According to DFT (r2SCAN), lead titanate (PbTiO3) [Pm-3m] (under 8 GPa pressure) has a lowest zone-centre optic mode frequency (negative when imaginary) of -98.89 cm^-1.
At the DFT (r2SCAN) level, Ti2Ag [I4/mmm] shows an electronic DOS in a window of about ±0.2 eV centered on the Fermi energy of 0.628 states/eV per atom and a mean carrier speed at the Fermi energy of 3.485 10⁵ m/s.
According to DFT (PBEsol), GeHf3O8 [C2] has a crystallographic density D_x of 3.708 g/cm3, a mean NN distance of 1.851 Å, an a-axis length of 8.702 Å, a unit-cell edge length b of 8.702 Å, a c of 8.707 Å and a β angle of the conventional unit cell of 90.00 degrees.
According to PBE+D3(BJ), Zn2PBr [R3m] (remark: doubtful) has an elastic stiffness coefficient c44 of 5.86 GPa and a Poisson's ratio (Hill) of 0.337.
According to DFT (PBEsol), In2AlP2Sb [Imm2] (+0.75% isotropic strain within the (100) plane) has a mean atomic volume of 26.7 Å³ per atom.
According to PET-OMat-S (machine-learned potential), InAlPSb [Pmm2] has a mean atomic volume of 28.0 Å³ per atom.
Experimentally, unstrained LiInO2 (tetragonal, I41/amd) has a band gap of 4.0 eV (powder, UV-vis diffuse reflectance). According to HSE06@PBE, LiInO2 [I41/amd] (-3.6% biaxial strain in the (001) plane, other dimensions held) has a calculated bandgap energy of 3.53 eV.
In experiments on KO3Cl (P21/m), the density is 2320 kg/m³ (298 K). At the DFT (PBE) level, KO3Cl [R3m] shows a crystallographic density D_x of 2.264 g/cm3, a mean NN distance of 1.785 Å, an a-axis length of 5.796 Å, a c of 9.267 Å and a mean distance between the chlorine site and the 3 closest atoms of 1.511 Å.
Experiment gives ZnSiO3 (ilmenite, R-3) a density of 5.253 g/cm³ (X-ray density, powder X-ray diffraction). At the DFT (PBEsol) level, zinc metasilicate (ZnSiO3) [Ibam] shows a crystallographic density D_x of 3.339 g/cm3, a mean NN distance of 1.691 Å, an a-axis length of 9.376 Å, a unit-cell edge length b of 10.92 Å, a c of 5.496 Å and a shortest interatomic distance involving Zn of 1.939 Å.
At the SCAN level, La2GaAlSe6 [C2/m] shows an effective mass of electrons of 0.34 m_e.
At the MACE-MPA-0 (machine-learned potential) level, FeCo2PtNi4 [P4mm] shows a modulus of rigidity (Hill average) of 95.89 GPa, a VRH Young's modulus of 248.8 GPa, an elastic stiffness coefficient c11 of 288.0 GPa, an elastic stiffness coefficient c12 of 159.9 GPa, an elastic stiffness coefficient c13 of 165.6 GPa and an elastic stiffness coefficient c33 of 285.9 GPa.
At the optB88-vdW level, La2Ni2GaAs [Imm2] shows an electronic DOS in a window of about ±0.2 eV centered on the Fermi energy of 0.652 states/eV per atom.
At the DFT (PBEsol) level, YScInN3 [C2/m] (under 4 GPa pressure) shows a direction-averaged hole mass m_h (harmonic mean) of 0.559 m_e.
At the DFT (PBE) level, C11b tungsten disilicide (+1% isotropic strain within the (001) plane) shows an electronic DOS in a window of about ±0.2 eV centered on the Fermi energy of 0.089 states/eV per atom, a strain-induced change in total energy of 3.929 meV atom⁻¹ and an average in-plane stress (tensile positive) of 4.826 GPa.
Measurements on unstrained ZnO (P63mc) find a volume of 11.80 Å³/atom (diffraction). At the DFT (r2SCAN) level, zinc oxide (ZnO) [F-43m] (+2% isotropic strain within the (111) plane) shows a mean atomic volume of 12.1 Å³ per atom.
In the lab, LaTe2 (P4/nmm) shows a volume of 31.74 Å³/atom (diffraction). According to r²SCAN+D3(BJ), lanthanum ditelluride (LaTe2) [P4/nmm] has a mean atomic volume of 31.7 Å³ per atom.
When Au (Fm-3m) is measured, the C44 is 42 GPa (cubic, single crystal, 296.5 K), the Poisson's ratio is 0.44 (fcc), the longitudinal speed of sound is 3.24 km/s (polycrystal, 295 K), the transverse speed of sound is 1.2 km/s (polycrystal, 295 K) and the Debye temperature is 165 K (fcc, 0 K, calorimetric). According to DFT (r2SCAN), fcc gold has an elastic stiffness coefficient c44 of 26.18 GPa, a Poisson's ratio (Hill) of 0.443, an isotropic aggregate V_P of 3.104 km s⁻¹, a shear sound speed (polycrystalline) of 0.996 km s⁻¹ and an elastic Debye temperature θ_D of 129.8 K.
According to DFT (PBEsol), Fe4Se3F5 [Cmcm] (remark: not the ground state) has a calculated bandgap energy of 0.00 eV.
According to DFT (PBEsol), CoNiAl2 [P4/mmm] (+1.2% isotropic strain within the (100) plane) has a mean atomic volume of 11.6 Å³ per atom.
According to DFT (PBE), Cd2ZnS2Se [Imm2] (-2.4% isotropic strain within the (010) plane) (remark: doubtful) has a static relative permittivity of 10.4.
According to HSE06@PBE, Rb2TaNbO6 [P4/mmm] (strained +5.4% in shear between [110] and [001]) has a calculated E_g^dir of 3.616 eV.
At the DFT (PBE) level, TaVO5 [Pm] shows a direction-averaged hole mass m_h (harmonic mean) of 2.172 m_e.
When CrN (Fm-3m) is measured, the volume is 8.92 Å³/atom (diffraction). According to PET-OMat-S (machine-learned potential), cubic chromium nitride (remark: not the ground state) has a mean atomic volume of 8.8 Å³ per atom.
At the DFT (r2SCAN) level, WMoN2 [Imm2] ([100] axis strained uniaxially by -2%) shows a longest Mo–neighbour distance in the first coordination sphere of 2.200 Å and a mean transverse strain ε_trans of 0.474 %.